Computed values

Mn2IrPtAlSi in P21/m by r²SCAN -> D_calc 10.39 g/cm^3, energy above the convex hull of competing phases 65 meV per atom, E_coh 5.29 eV/atom, total density of states (TDOS) at E_F 0.22 per eV per atom
magnesium arsenide in P4₂/nmc by r²SCAN -> atomic volume 24 Å³/atom; vs expt.: Mg3As2 (Pn-3m): volume = 22.70 Å³/atom (diffraction)
CoAl3O6 in R32 by HSE06 -> calculated electronic band gap 4.5 eV
BaMg2Sn in I4/mmm by r²SCAN -> atomic volume 35 Å³/atom
SrAgSb in P6₃/mmc by HSE06 with spin-orbit coupling -> E_g (HSE06+SOC) 0.24 eV, signed inversion gap at the HSE06 level (positive if normal, negative if inverted) 0.78 eV
SrCuCoF₇ in C2/c by HSE06 -> mean altermagnetic spin-splitting energy calculated with the HSE06 hybrid functional 0.088 eV
Ba₂BiCoO₅ in Pma2 by r2SCAN+U -> atomic volume 17 Å³/atom
Hf₃O₅ in P2₁ by r²SCAN -> D_calc 10.56 g/cm^3, energy above the convex hull of competing phases 51 meV per atom, E_coh 7.68 eV/atom
Ta₃Te₅ in C2/m by r2SCAN+rVV10 (remark: the magnetic order is undecided) -> highest magnetic moment on any atom 0.27 μB, magnetisation μ_0M 0.00 T, abs(P(E_F)) 0.00 %, lowest energy among non-FM spin configurations, referenced to FM -1 meV per magnetic atom
Na₂CuNiF₆ in P2₁/c by r²SCAN -> compression modulus 76 GPa
Mo₃N in P6₃22 by r²SCAN -> magnetic moment per atom 0.0 Bohr magnetons per atom
CdMn₂WO₆ in R3 by r2SCAN+U+rVV10 -> D_calc 7.10 g/cm^3, energy above the convex hull of competing phases 26 meV per atom
NiPdO₃ in Cmmm, double counting: fixed, bands: r2scan, kelvin: 600 by r2SCAN+DMFT at 600 K with a fixed double counting -> magnetic-ion share of the DMFT DOS at the gap edge where that share is smaller (0 if gapless or if a wide band sets the gap) 0.00 %
Sc₂Br₃ in C2/m by r²SCAN -> atomic volume 30 Å³/atom
Sr₃C₄Te (112) surface in C2/m by r2SCAN+rVV10 -> specific surface energy 0.5 J m-2
BaNiTe3 in P21/m by r2SCAN+rVV10 -> D_calc 6.21 g/cm^3, energy above the convex hull of competing phases 86 meV per atom, E_coh 3.84 eV/atom, total density of states (TDOS) at E_F 0.36 per eV per atom
CaCeEuYBi₂Au₂O₁₂ in P1 by r²SCAN -> shear elastic modulus 38 GPa, Young's modulus of elasticity 102 GPa
YInHfTe5 in P31m by r2SCAN+rVV10 (remark: without spin-orbit coupling) -> calculated electronic band gap 0.2 eV
SrMg4O5 in Cmcm by r²SCAN -> ΔH_f -2.9 eV/atom
Y3ScP4 in R-3m by r2SCANh -> magnetic moment per atom 0.0 Bohr magnetons per atom
Zr₄IrSi₄ (311̄) surface in C2/m by r²SCAN -> specific surface energy 2.1 J m-2
CoPd₂CuGe₂ in Pmn2₁ by r²SCAN -> compression modulus 167 GPa
BiSbSe₄ in C2/m by r2SCAN+rVV10 -> atomic volume 27 Å³/atom
Ga₂O(CN₂)₂ in P4₂/mnm by r2SCAN+rVV10 -> magnetic moment per atom 0.0 Bohr magnetons per atom
Al₄Ge₃ in Fd3̄m by r²SCAN -> ΔH_f 0.1 eV/atom
TiMnH in Pmma by r²SCAN -> shear elastic modulus 79 GPa, Young's modulus of elasticity 190 GPa
SnMoN in Pnma by r2SCAN+rVV10 -> ΔH_f 0.1 eV/atom
LuMnSiO₅ in C2/c by r²SCAN -> atomic volume 11 Å³/atom
SrGe₂VO₆ in C2 by r2SCAN+U (remark: the magnetic order is undecided) -> highest magnetic moment on any atom 0.82 μB, magnetisation μ_0M 0.09 T, lowest energy among non-FM spin configurations, referenced to FM 0.0 meV per magnetic atom
Sr₃AlWN₅ in C2/c by r²SCAN -> magnetic moment per atom 0.0 Bohr magnetons per atom
GeRu2O5 in P-1 by r²SCAN (remark: the magnetic order is undecided) -> magnetic moment per atom 0.2 Bohr magnetons per atom
LaBiO₂ in P1̄ by r2SCAN+rVV10 -> D_calc 7.77 g/cm^3, energy above the convex hull of competing phases 45 meV per atom, E_coh 5.71 eV/atom, total density of states (TDOS) at E_F 0.04 per eV per atom